Simulation summary

GaIrZrMg (space group F-43m) by r2SCAN → calculated density 9.558 g/cm3, mean nearest-neighbour (NN) spacing 2.772 Å, cell parameter a 6.401 Å, ⟨dNN⟩ (Ga site, 8-fold coordination) 2.772 Å
Al4AgCa (space group F-43m) by r2SCAN → calculated density 3.611 g/cm3, mean nearest-neighbour (NN) spacing 2.899 Å, cell parameter a 7.779 Å, ⟨dNN⟩ (Ag site, 16-fold coordination) 3.262 Å
TeOF2 (space group Pca21) by r2SCAN+D3(BJ) → calculated density 4.680 g/cm3, lattice parameter c 5.615 Å
BaSrZr2O6 (space group R3) by r2SCAN → calculated density 5.350 g/cm3, mean nearest-neighbour (NN) spacing 2.160 Å, cell parameter a 5.728 Å, lattice parameter c 16.50 Å, mean bond length at the Sr site for 6-fold coordination 2.532 Å, mean bond length at the Ba site for 6-fold coordination 2.718 Å
Hf3ZrO8 (space group I-42m) by r2SCAN → calculated density 9.468 g/cm3, mean nearest-neighbour (NN) spacing 2.052 Å, cell parameter a 5.051 Å, lattice parameter c 10.38 Å, mean bond length at the Hf site for 4-fold coordination 2.050 Å, mean bond length at the Zr site for 4-fold coordination 2.078 Å
ordered Ga1.5Al0.5NAs (space group Fmm2) by r2SCAN → calculated density 5.291 g/cm3, mean nearest-neighbour (NN) spacing 2.103 Å, cell parameter a 7.140 Å, cell parameter along the b axis 7.205 Å, lattice parameter c 10.10 Å, ⟨dNN⟩ (N site, 4-fold coordination) 2.047 Å
Ni2YCa (space group P4/mmm) by r2SCAN → calculated density 5.227 g/cm3, mean nearest-neighbour (NN) spacing 2.884 Å, cell parameter a 3.399 Å, lattice parameter c 6.774 Å, ⟨dNN⟩ (Ni site, 14-fold coordination) 3.138 Å
HfK2Cl2Br4 (space group C2/m) by r2SCAN → calculated density 3.774 g/cm3, mean nearest-neighbour (NN) spacing 2.686 Å, cell parameter a 12.56 Å, cell parameter along the b axis 7.483 Å, lattice parameter c 7.577 Å, lattice parameter β (conventional cell) 126.9 °
Hg5CdS4Te2 (space group P3m1) by r2SCAN → calculated density 7.176 g/cm3, mean nearest-neighbour (NN) spacing 2.625 Å, cell parameter a 4.338 Å, lattice parameter c 21.28 Å, ⟨dNN⟩ (Hg site, 4-fold coordination) 2.679 Å
ordered Ag2Si0.5Ge0.5O3 (space group Cm) by r2SCAN → calculated density 6.335 g/cm3, mean nearest-neighbour (NN) spacing 1.870 Å, cell parameter a 6.480 Å, cell parameter along the b axis 9.682 Å, lattice parameter c 5.874 Å, lattice parameter β (conventional cell) 116.7 °
CdLi4N2 (space group R-3m) by r2SCAN → calculated density 3.642 g/cm3, mean nearest-neighbour (NN) spacing 2.044 Å, cell parameter a 3.595 Å, lattice parameter c 20.55 Å, ⟨dNN⟩ (Cd site, 2-fold coordination) 2.082 Å
RuW2 (space group Cmmm) by r2SCAN → calculated density 17.00 g/cm3, mean nearest-neighbour (NN) spacing 2.656 Å, cell parameter a 4.414 Å, cell parameter along the b axis 13.52 Å, lattice parameter c 3.070 Å, ⟨dNN⟩ (Ru site, 8-fold coordination) 2.742 Å
CuNi2Si (space group I4/mmm) by r2SCAN → calculated density 8.092 g/cm3, mean nearest-neighbour (NN) spacing 2.438 Å, cell parameter a 3.630 Å, lattice parameter c 6.511 Å, ⟨dNN⟩ (Si site, 12-fold coordination) 2.481 Å
Pb4GeSn3 (space group P2) by r2SCAN → calculated density 7.081 g/cm3, mean nearest-neighbour (NN) spacing 2.807 Å, cell parameter a 6.625 Å, cell parameter along the b axis 6.659 Å, lattice parameter c 6.685 Å, lattice parameter β (conventional cell) 90.31 °
ordered Ba0.5Sr0.5Cu2O3 (space group C2/m) by r2SCAN → calculated density 5.648 g/cm3, mean nearest-neighbour (NN) spacing 2.011 Å, cell parameter a 7.931 Å, cell parameter along the b axis 7.434 Å, lattice parameter c 6.070 Å, lattice parameter β (conventional cell) 109.1 °
FeLaRa2O6 (space group Fm-3m) by HSE06 (remark: not the ground state) → calculated density 8.164 g/cm3, mean nearest-neighbour (NN) spacing 2.147 Å, cell parameter a 8.455 Å, ⟨dNN⟩ (Fe site, 6-fold coordination) 1.875 Å
TaAsP (space group P4/nmm) by PBEsol → calculated density 10.03 g/cm3, mean nearest-neighbour (NN) spacing 2.594 Å, cell parameter a 3.533 Å, lattice parameter c 7.607 Å, ⟨dNN⟩ (Ta site, 9-fold coordination) 2.661 Å
PbZnLa (space group P63mc) by PBEsol → calculated density 8.868 g/cm3, mean nearest-neighbour (NN) spacing 2.956 Å, cell parameter a 4.763 Å, lattice parameter c 7.844 Å, ⟨dNN⟩ (Zn site, 7-fold coordination) 3.106 Å
PtSrP (space group P63/mmc) by r2SCAN → calculated density 7.895 g/cm3, mean nearest-neighbour (NN) spacing 2.669 Å, cell parameter a 4.094 Å, lattice parameter c 9.092 Å, ⟨dNN⟩ (Pt site, 3-fold coordination) 2.364 Å
GaZn3Ba (space group I4mm) by r2SCAN → calculated density 6.113 g/cm3, mean nearest-neighbour (NN) spacing 2.787 Å, cell parameter a 4.527 Å, lattice parameter c 10.69 Å, ⟨dNN⟩ (Ba site, 16-fold coordination) 3.488 Å
ScCuGeS4 (space group I-4) by PBEsol → calculated density 3.343 g/cm3, mean nearest-neighbour (NN) spacing 2.270 Å, cell parameter a 5.535 Å, lattice parameter c 10.03 Å, ⟨dNN⟩ (Sc site, 4-fold coordination) 2.450 Å
Ir3Cr (space group Pm-3m), under biaxial strain of +0.75% in the (110) plane by r2SCAN → calculated density 18.72 g/cm3, mean nearest-neighbour (NN) spacing 2.682 Å, shortest center-to-vertex distance in the Cr coordination polyhedron 2.682 Å, longest Cr–X distance (X = first-shell neighbor) 2.711 Å, εzz (z normal to the (110) plane) -0.341 %
TlGaOs (space group I4mm) by r2SCAN → calculated density 14.36 g/cm3, mean nearest-neighbour (NN) spacing 2.648 Å, cell parameter a 3.306 Å
K3OI (space group P4/mmm) by HSE06 → calculated density 2.852 g/cm3, mean nearest-neighbour (NN) spacing 2.886 Å, cell parameter a 5.331 Å, ⟨dNN⟩ (I site, 12-fold coordination) 3.770 Å
Pb2CoI6 (space group C2/m) by r2SCAN+rVV10 → calculated density 5.807 g/cm3, mean nearest-neighbour (NN) spacing 2.992 Å, cell parameter a 16.20 Å, cell parameter along the b axis 4.319 Å, lattice parameter c 10.41 Å, lattice parameter β (conventional cell) 104.2 °
AgLiF2 (space group P63/mmc) by r2SCAN → calculated density 5.821 g/cm3, mean nearest-neighbour (NN) spacing 2.139 Å, cell parameter a 2.965 Å, lattice parameter c 11.45 Å, ⟨dNN⟩ (Li site, 6-fold coordination) 2.031 Å
Au2CaP4 (space group I4/mmm) by r2SCAN → calculated density 6.338 g/cm3, mean nearest-neighbour (NN) spacing 2.465 Å, cell parameter a 6.276 Å, lattice parameter c 7.423 Å, ⟨dNN⟩ (Au site, 4-fold coordination) 2.428 Å
NiCoNbSi2 (space group F222) by PBEsol → calculated density 7.053 g/cm3, mean nearest-neighbour (NN) spacing 2.330 Å, mean bond length at the Ni site for 4-fold coordination 2.221 Å, mean bond length at the Co site for 4-fold coordination 2.221 Å
MgSO4 (space group Pmn21) by r2SCAN → calculated density 3.148 g/cm3, mean nearest-neighbour (NN) spacing 1.566 Å, cell parameter a 5.883 Å, cell parameter along the b axis 4.686 Å, lattice parameter c 4.606 Å, minimum distance from Mg to any other atom 2.049 Å; vs measured: MgSO4 (orthorhombic, Cmcm): density = 2.96 g/cm³
AlGa2AuBa (space group I-4m2) by r2SCAN → calculated density 7.396 g/cm3, mean nearest-neighbour (NN) spacing 2.821 Å, cell parameter a 4.461 Å, lattice parameter c 11.30 Å, ⟨dNN⟩ (Au site, 4-fold coordination) 2.667 Å
ordered In0.25Ga0.75P0.75Sb0.25 (space group R3m) by r2SCAN → calculated density 4.720 g/cm3, mean nearest-neighbour (NN) spacing 2.424 Å, cell parameter a 4.056 Å, lattice parameter c 39.91 Å, ⟨dNN⟩ (Ga site, 4-fold coordination) 2.477 Å
LuCuSn (space group P63mc) by r2SCAN → calculated density 9.691 g/cm3, mean nearest-neighbour (NN) spacing 2.727 Å, cell parameter a 4.458 Å, lattice parameter c 7.114 Å, ⟨dNN⟩ (Sn site, 10-fold coordination) 2.964 Å; vs measured: a = 4.464, c = 7.09 Å (powder and single-crystal XRD)